First-principles data

PbMgSSe (Pm), at 4 gigapascals
functional: r2SCAN+rVV10
volume per atom: 22.8 Å³/atom

In2O2ClBr (Pmm2), +2.25% shear strain between [100] and [001]
functional: PBE+D3(BJ)
static dielectric constant ε_0: 8.0

CuSnO2 (Pmm2)
functional: rev-vdW-DF2
net magnetization: 0.07 μB per atom

IrPdSi2 (P21/m)
functional: DFT (PBEsol)
volume per atom: 14.4 Å³/atom

InGa2P3 (I-4m2), +2.25% [100]/[001] shear strain
functional: DFT (PBEsol)
average nearest-neighbour interatomic distance: 2.387 Å
shortest Ga–neighbor distance in the first coordination shell: 2.358 Å
first-shell Ga bond distance (max.): 2.387 Å

LaYAl2O6 (R32)
functional: DFT (PBE)
lattice parameter a: 5.356 Å
lattice parameter c: 12.99 Å
mass density: 5.832 g/cm³
average nearest-neighbour interatomic distance: 2.001 Å

TlLiOS (P4/nmm)
functional: DFT (LDA)
remark: doubtful: the cell is unstable against strain in DFT
elastic stiffness c11: 124.9 GPa
elastic stiffness c12: 52.86 GPa
elastic stiffness c13: 41.08 GPa
elastic stiffness c33: 80.41 GPa
elastic stiffness c44: -127.5 GPa

WN (F-43m), at 8 gigapascals
functional: DFT (PBE)
theoretical VBM–CBM gap: 0.00 eV

Ge3Si3N8 (Pm), -3% biaxial strain in (001), no Poisson relaxation
functional: PBE+D3(BJ)
remark: doubtful
hole conductivity effective mass (directional harmonic mean): 8.890 m_e

FeCo3 (Pm-3m)
functional: EAM (force field)
ΔE relative to Cmmm: 5.17 meV/atom

CoNiAl2 (P4/mmm), at 1.5 GPa
functional: EAM (force field)
remark: without LO-TO splitting
highest optical phonon frequency at Γ: 368 1/cm

B2NAs (Pm), +4.5% [001]/[010] shear strain
functional: GFN1-xTB (tight binding)
mean density of states in a window of roughly ±0.4 eV centred on E_F: 0.181 states/eV per atom
elastic strain energy: 7.868 meV/atom
stress in shear: 5.640 GPa

chalcopyrite CuGaSe2
functional: PET-OMAD-S (machine-learned potential)
E_f: -0.45 eV per atom
measured: formation enthalpy -0.8203 eV/atom

TaS2, 2D form, both in-plane lattice constants changed by +0.75%
functional: PET-MAD-S 1.6 (machine-learned potential)
lowest optical phonon frequency at Γ (imaginary shown as negative): 214.7 1/cm

CSiO4 (P-6m2)
functional: DFT (PBE)
mass density: 2.121 g/cm³
average nearest-neighbour interatomic distance: 1.431 Å
lattice parameter a: 4.864 Å
lattice parameter c: 7.954 Å
⟨d_NN⟩ (C site, 4-fold coordination): 1.374 Å

Ga5PSb4 (P4/mmm), at 4.5 gigapascals
functional: DFT (r2SCAN)
remark: doubtful
mean density of states in a window of roughly ±0.2 eV centred on E_F: 0.401 states/eV per atom

Ga2SeS, 2D form, -1% uniaxial strain along the shortest lattice vector
functional: PW91
remark: doubtful
VBM depth below vacuum: 5.96 eV

SrTiO3 (P4mm)
functional: hybrid DFT (HSE06)
theoretical lowest direct bandgap: 3.803 eV
measured: SrTiO3 (cubic perovskite, Pm-3m): smallest direct gap 3.77 eV (single crystal, 300 K, spectroscopic ellipsometry)

TaMoC2 (P4/mmm)
functional: optB86b-vdW
mean density of states in a window of roughly ±0.2 eV centred on E_F: 0.469 states/eV per atom
mean carrier speed at the Fermi energy: 6.755 10⁵ m/s

Pt3Ni5Ge2Si2 (P3m1)
functional: DFT (PBEsol)
mean density of states in a window of roughly ±0.4 eV centred on E_F: 0.428 states/eV per atom

Ga2AsSb (P3m1), +2% biaxial strain in the (0001) plane
functional: PBE+D3(BJ)
elastic strain energy: 7.886 meV/atom
mean in-plane stress (negative in compression): 2.461 GPa

CdHgI4 (P-4m2)
functional: vdW-DF
elastic stiffness c13: 7.74 GPa
elastic stiffness c33: 11.69 GPa
elastic stiffness c44: 4.60 GPa
ν_VRH: 0.342

NaLaPb2O6 (I-42m), same cell size and shape as NaLaSn2O6
functional: mBJ
hole conductivity effective mass (directional harmonic mean): 0.649 m_e

SnSiO4 (P21), uniaxial [001] strain of +1.5%, laterally clamped
functional: DFT (PBEsol)
CBM effective mass: 0.60 m_e